Formula & Space group & Theory & Remark & Energy of formation [eV per atom] & experiment \\
\hline
Fe4HfPd & F-43m & DFT-PBEsol & - & -0.2 & - \\
ordered Mo0.625W0.375 & Cmmm & DFT-HSE06 & doubtful: it includes the strain energy of another functional's geometry & 0.0 & - \\
ordered Mg0.5Zn0.5Te & I-42d & DFT (LDA) & - & -0.6 & - \\
ordered Sc2S0.5Se1.5Te & R3m & DFT-r2SCAN & doubtful: it includes the strain energy of another functional's geometry & -1.8 & - \\
Cd4Hg2STe5 & P3m1 & r2SCAN+SOC & doubtful: it includes the strain energy of another functional's geometry & -0.4 & - \\
C3Mo2Ti2 & I4/mmm & vdW-DF-cx & - & -0.5 & - \\
BiPTl2 & I-42d & DFT-PBEsol & - & 0.2 & - \\
InLuOS & Cmme & DFT-PBEsol & - & -1.8 & - \\
Cu2ZnBr4 & P-42m & PBEsol+D3(BJ)-ATM & - & -0.7 & - \\
Co2MgNNi & P4/mmm & DFT-HSE06 & doubtful: the cell isn't fully relaxed & -0.2 & - \\
BeCdMg2Te4 & Cm & DFT-r2SCAN & - & -0.7 & - \\
Al5Ge & Cmmm & OFR2 & - & 0.1 & - \\
AgZn2Zr & F-43m & DFT-r2SCAN & - & -0.1 & - \\
AgInSeTe & I212121 & DFT (LDA) & doubtful: it includes the strain energy of another functional's geometry & -0.2 & - \\
Al3Co4Sn & P4/mmm & DFT-HSE06 & - & -0.2 & - \\
AlHfZn4 & P6/mmm & DFT-PBEsol & - & -0.2 & - \\
AuTa & P4/nmm & AM05 & doubtful: it includes the strain energy of another functional's geometry & -0.1 & - \\
SrCaS6 & P-4 & PET-OMat-S (machine-learned potential) & - & -1.0 & - \\
LaCu4In & F-43m & DFT-HSE06 & - & -0.3 & - \\
AsCu3Te4 & I-42m & DFT-r2SCAN & - & -0.1 & - \\
C2Mn2Sr & I4/mmm & DFT-r2SCAN & - & -0.1 & - \\
PbTiO3 (PTO) & P2_1/m & r2SCAN+rVV10 & doubtful: it includes the strain energy of another functional's geometry & -2.6 & PbTiO3 (P4mm): formation enthalpy = -1194 kJ/mol (298 K, Kubaschewski's thermochemical tables) \\
In2O2Sr2Te3 & C2/m & DFT-HSE06 & - & -1.5 & - \\
BiCsF6Rb2 & R3 & rMS-RPBEl & - & -2.5 & - \\
CsRbS & R-3m & RPA@r2SCAN & doubtful: it includes the strain energy of another functional's geometry & -1.3 & - \\
AgAl6Ba2Cu & R-3m & rev-vdW-DF2 & doubtful: it includes the strain energy of another functional's geometry & -0.2 & - \\
Sc5AlN6 & P-3m1 & LAK & doubtful: it includes the strain energy of another functional's geometry & -1.9 & - \\
CaOS3Y2 & Cm & SevenNet-0 (machine-learned potential) & - & -2.4 & - \\
Cu2GeMgSeTe3 & Cm & DFT-HSE06 & - & -0.5 & - \\
ordered Mg0.25Zn0.25Cd0.5S0.5Se0.5 & Pm & SCAN+rVV10 & - & -0.9 & - \\
La2PdSi & Amm2 & DFT-PBEsol & - & -0.8 & - \\
AuCMnSc2 & P4/mmm & MACE-MPA-0 (machine-learned potential) & not the ground state & -0.5 & - \\